Simulation summary

Ca6 N14 Ta5 Ti3 (space group P2/m, no. 10), wavelength: 555, thickness: 200
functional: r²SCAN, from the optical spectrum
intraband plasma frequency: 4.13 eV

B15 H2 Nd2 Sr1 (space group I4/mmm, no. 139)
functional: r²SCAN, from the optical spectrum
intraband plasma frequency: 3.78 eV

Ca3Hf5N8 (space group R-3m)
functional: r²SCAN, from the optical spectrum
intraband plasma frequency: 4.76 eV

Hf4 N15 Sc8 Zn1 Zr2 (space group I4/m, no. 87)
functional: r²SCAN, from the optical spectrum
intraband plasma frequency: 4.08 eV

P2 S4 Sr1 Y5 (space group P63/mmc, no. 194)
functional: r²SCAN, from the optical spectrum
intraband plasma frequency: 4.02 eV

InSn (space group I41md)
functional: r²SCAN, from the optical spectrum
intraband plasma frequency: 7.75 eV

Ge1 H2 K2 (space group P-1, no. 2)
functional: r²SCAN, from the optical spectrum
intraband plasma frequency: 2.10 eV

C49 hafnium disilicide
functional: r²SCAN, from the optical spectrum
intraband plasma frequency: 3.96 eV
observed: plasma energy = 1.5 eV (Drude parameters from optical data collated by Nava et al.)